Simulation summary

Crystal, Symmetry, System, Functional, Calculated band gap [eV], lab value
cubic BP, -, -, DFT-PBE, 1.36, "band gap = 2.0 eV (adamantine, 300 K)"
1T-SnS₂, -, "two-dimensional (2D) nanosheet, 2 monolayers", DFT (LDA), 1.41, SnS2 (P-3m1): band gap = 2.27 eV (monolayer)
trigonal MgZnO₂, P3m1, "(112̄0) facet, d_slab = 4.9 Å", DFT-PBEsol, 2.10, "MgZnO2 (alloy, P63mc): band gap = 4.5 eV (film)"
trigonal Ga₃AlAs₄, P3m1, -, HSE06@PBE, 1.39, "Ga0.75Al0.25As (alloy, F-43m): band gap = 1.81 eV (film, 300 K, direct, reflectivity)"
wurtzite ZnS, -, "(112̄0) facet, d_slab = 9.5 Å", HSE06@PBE, 3.85, "bulk ZnS (2H, P63mc): band gap = 3.91 eV (2 K, gap at Gamma)"
trigonal Cu₂Al₃, P3̄m1, "(101̄0) facet, d_slab = 10.8 Å", DFT-PBE, 0.00, -
tetragonal YInN₂, I4₁/amd, "(001) facet, d_slab = 4.7 Å", DFT-PBE, 0.00, -
orthorhombic AgAuS, Cmcm, "(100) facet, d_slab = 4.5 Å", DFT-PBEsol, 2.06, -
monoclinic Hf₃ZrTe₅Se₃, Cm, -, DFT-PBE, 0.00, -
monoclinic Al₅P₂As₃, Cm, "(010) facet, d_slab = 7.9 Å", DFT-PBE, 1.24, -
Si, -, "(111) facet, hydrogen-terminated film, 6.3 Å thick", HSE06@PBE, 2.05, bulk Si (Fd-3m): band gap = 1.17 eV (indirect)
trigonal AuAlTe₂, P3m1, -, DFT-PBEsol, 0.00, -